Crystal & Space group & System & Method & Remark & Result & experimental value \\
\hline
Cu₂GaAlO₄ & P3̄m1 & - & r2SCAN+rVV10 & - & electron effective mass 0.57 m_e & - \\
NdGeSi & Imma & biaxially strained by -4.5% in the (001) plane & LDA & doubtful & density of states within about 0.2 eV of the Fermi level 3.879 states/eV per atom; spin polarisation near the Fermi level 88.77 % & - \\
ZrO2 & Fm-3m & on the lattice of CeO2 & r2SCAN+rVV10 & - & elastic constant C44 17.23 GPa; Poisson's ratio (Hill average) 0.278 & unstrained ZrO2 (cubic, Fm-3m): C44 = 60 GPa (single crystal, Y2O3-stabilised, 4-20 wt% Y2O3), Poisson's ratio = 0.31 (298 K) \\
LaCeBr₆ & P6̄ & uniaxial strain ∥ [112̄0]: +2% & PET-OMat-S (machine-learned potential) & - & volume 32.4 Å³/atom & - \\
Sc₂MnSiN₄ & P6̄m2 & - & GGA-PBE & - & magnetic moment 0.53 μB/atom & - \\
wurtzite-derived MgGeN₂ & - & under uniaxial strain of +3% in the [010] direction, other dimensions fixed & GGA-PBEsol & - & computed band gap 2.51 eV & MgGeN2 (Pna21): band gap = 4.28 eV (film, optical transmittance) \\
InSe & - & sheet, +1% biaxial strain in its plane & r²SCAN & - & lowest optical phonon at the zone centre (negative if imaginary) 66.22 cm⁻¹ & - \\
4H-SiC & P6₃mc & at 5 gigapascals & PET-MAD-S 1.6 (machine-learned potential) & - & volume 10.1 Å³/atom & SiC (R3m) at ambient pressure: volume = 10.33 Å³/atom (diffraction) \\